Computed values

Calculations on Al2PSb [No. 160] (at p = 4 GPa) with r²SCAN yield a volume of 23.5 Å³ per atom.
With revPBE, we obtain for AsNi3 [No. 194] a calculated band gap of 0.00 eV.
Calculations on O10Ta3V [No. 6] (biaxial ε_∥ = -1.5%, (100) plane) with GGA-PBEsol (remark: without LO-TO splitting) yield a highest zone-center phonon of 1027 cm⁻¹.
Measurements on OPt (P42/mmc) find a formation enthalpy of -71.2 kJ/mol (298 K). With r²SCAN, we obtain for OPt [No. 131] a formation energy of -0.40 eV per atom.
Calculations on Al2O6PbSn [No. 155] with GGA-PBEsol (remark: doubtful) yield a density of states within about 0.2 eV of the Fermi level of 0.086 states/eV per atom.
With GFN1-xTB (tight binding), we obtain for AlAsIn2P2 [No. 156] a lowest optical phonon at the zone centre (negative if imaginary) of 24.32 cm⁻¹.
With HSE06@PBE, we obtain for WMo3S7Te [P3m1] (+2% biaxial strain in the (0001) plane, other dimensions held) a calculated band gap of 0.65 eV.
With GGA-PBEsol, we obtain for Al3PAs2 [Imm2] (-1% uniaxial strain along [010]) a hole mass (harmonic mean over directions) of 0.272 m_e, an energy relative to the unstrained cell of 0.804 meV/atom and a uniaxial stress, positive in tension of -1.132 GPa.
Experiment gives HLi (Fm-3m) a volume of 8.45 Å³/atom (diffraction). With GGA-PBEsol, we obtain for rocksalt HLi a volume of 7.8 Å³ per atom.
Calculations on an isolated sheet of C (+1.5% in-plane uniaxial strain perpendicular to the shortest lattice vector) with AIREBO (force field) yield an energy relative to the unstrained cell of 5.466 meV/atom and a uniaxial stress, positive in tension of 4.753 N/m.
With SevenNet-l3i5 (machine-learned potential), we obtain for NiPdSn2 [No. 26] a lowest optical phonon at the zone centre (negative if imaginary) of 54.29 cm⁻¹.
With SCAN, we obtain for an isolated sheet of ClF4Ge4N (remark: doubtful) an ionization energy of 5.54 eV.
In experiments on O2Sn (P42/mnm), the volume is 11.91 Å³/atom (diffraction). Calculations on O2Sn [No. 180] with PW91 yield a volume of 23.2 Å³ per atom.
With r²SCAN, we obtain for AuIn3Ni4 [No. 187] (at p = 5 GPa) a magnetic moment of 0.29 μB per atom.
Calculations on AlCoMnSi [No. 216] (+1.5% uniaxial strain parallel to [111]) with GGA-PBE (remark: doubtful) yield a density of states within about 0.2 eV of the Fermi level of 0.744 states/eV per atom.
With GGA-PBEsol, we obtain for FeMnNaO4 [No. 74] (+0.75% uniaxial strain parallel to [001]) a magnetic moment of 0.27 μB per atom.